Q: What does PET-OMat-S (machine-learned potential) give for L12 FePt₃ (Pm-3m) (under biaxial strain of -0.8% in the (001) plane) (remark: not the ground state)?
A: The energy relative to the unstrained cell is 1.428 meV/atom and the mean in-plane stress, positive in tension is -1.980 GPa.

Task: estimate the TM result for rock salt calcium telluride (Fm-3m).
Answer: volume 31.7 Å³/atom
Experiment gives it a volume of 31.93 Å³/atom (diffraction).

Q: What does r²SCAN+SOC give for YSc₃Ga₂N₆ (P2/m)?
A: The volume is 11.4 Å³/atom.

Q: What does SevenNet-l3i5 (machine-learned potential) give for CuHg₂ScSe₄ (I-4)?
A: The shear modulus (Hill average) is 11.98 GPa, the Young's modulus (Hill average) is 33.03 GPa, the elastic constant C11 is 54.33 GPa, the elastic constant C12 is 40.76 GPa, the elastic constant C13 is 40.31 GPa and the elastic constant C33 is 56.70 GPa.

Q: What does WC give for InAuSb2 (P-4m2) (on the lattice of InGaSb2)?
A: The density of states within about 0.2 eV of the Fermi level is 0.530 states/eV per atom.

Task: estimate the PBEsol result for In₂Al₃P₃Sb₂ (R3m) (remark: without LO-TO splitting).
Answer: highest zone-center phonon frequency 419 cm-1

Q: What does HSE06 give for Mg₃Y₆Cu₂Ni (Cmmm) (under biaxial strain of +0.5% in the (010) plane)?
A: The computed band gap is 0.00 eV.

Q: What does SCAN+rVV10 give for Zr₂Ti₃Ir (R-3m)?
A: The volume is 18.0 Å³/atom.

Task: estimate the r²SCAN-L result for Hf₃MoC₄ (Pmmm) (remark: doubtful: it includes the strain energy of another functional's geometry).
Answer: formation energy -0.82 eV/atom

Q: What does PBEsol give for WCoCu (Imm2)?
A: The lowest optical phonon at the zone centre (negative if imaginary) is 136.8 cm⁻¹.

Task: estimate the MACE-MPA-0 (machine-learned potential) result for CaMg₂Zn₃ (P4/mmm).
Answer: shear modulus (Hill average) 19.18 GPa, Young's modulus (Hill average) 49.56 GPa, elastic constant C11 45.43 GPa, elastic constant C12 34.29 GPa, elastic constant C13 33.16 GPa and elastic constant C33 72.25 GPa

Task: estimate the PBEsol result for Y₂CuGa (Fm-3m).
Answer: density of states within about 0.2 eV of the Fermi level 0.816 states/eV per atom, mean Fermi velocity 2.320 10⁵ m/s, shear modulus (Hill average) 36.59 GPa, Young's modulus (Hill average) 94.41 GPa, elastic constant C11 112.7 GPa and elastic constant C12 56.18 GPa

Q: What does PBEsol give for Hg6S3Se2Te (P3m1)?
A: The shear modulus (Hill average) is 13.89 GPa, the Young's modulus (Hill average) is 38.27 GPa, the elastic constant C11 is 71.52 GPa, the elastic constant C12 is 45.37 GPa, the elastic constant C13 is 38.06 GPa and the elastic constant C33 is 84.86 GPa.

Q: What does HSE06 give for cesium hexabromotungstate(V) (R-3m) (under biaxial strain of +1.5% in the (0001) plane)?
A: The volume is 38.5 Å³/atom.

Q: What does PBEsol give for BaYSe₂F (P4/mmm)?
A: The volume is 26.4 Å³/atom.

Q: What does r²SCAN give for TaSi (Pnma) (-0.5% uniaxial strain parallel to [001])?
A: The longest distance from Ta to its first shell of neighbours is 2.683 Å and the mean transverse strain is 0.159 %.

Task: estimate the MACE-MPA-0+D3(BJ) (machine-learned potential) result for CsLiCdSe2 (I-4m2).
Answer: bulk modulus 24 GPa

Task: estimate the SevenNet-l3i5+D3(BJ) (machine-learned potential) result for FeCuC₅N₆O (I4mm) (under biaxial strain of -1.2% in the (001) plane).
Answer: energy relative to the unstrained cell 1.283 meV/atom and mean in-plane stress, positive in tension -0.740 GPa

Q: What does r²SCAN+D3(BJ) give for strontium thioaluminate (I422) (under biaxial strain of -1.6% in the (110) plane)?
A: The lowest optical phonon at the zone centre (negative if imaginary) is 62.57 cm⁻¹, the mean electronic relative permittivity is 4.352 and the long-wavelength refractive index (mean over directions) is 2.086.

Task: estimate the LDA result for zinc telluride (P6₄22) (+0.75% uniaxial strain parallel to [0001]).
Answer: volume 24.8 Å³/atom
Measurements on unstrained ZnTe (F-43m) find a volume of 28.08 Å³/atom (diffraction).

Task: estimate the HSE06 result for Ba₄Zn₃AgGe₄ (I-42m).
Answer: formation energy -0.48 eV/atom

Q: What does HSE06 give for Li2TaNbO6 (Imm2)?
A: The computed smallest direct gap is 4.098 eV.

Q: What does PBEsol give for Mo4Al3 (P6/mmm)?
A: The density of states within about 0.2 eV of the Fermi level is 0.561 states/eV per atom, the shear modulus (Hill average) is 104.2 GPa, the Young's modulus (Hill average) is 267.4 GPa, the elastic constant C11 is 344.4 GPa, the elastic constant C12 is 130.0 GPa and the elastic constant C13 is 114.8 GPa.

Task: estimate the PET-OMat-S (machine-learned potential) result for Sr₂MnSnO₆ (I4/m) (under biaxial strain of -2.4% in the (001) plane).
Answer: energy relative to the unstrained cell 12.84 meV/atom and mean in-plane stress, positive in tension -6.983 GPa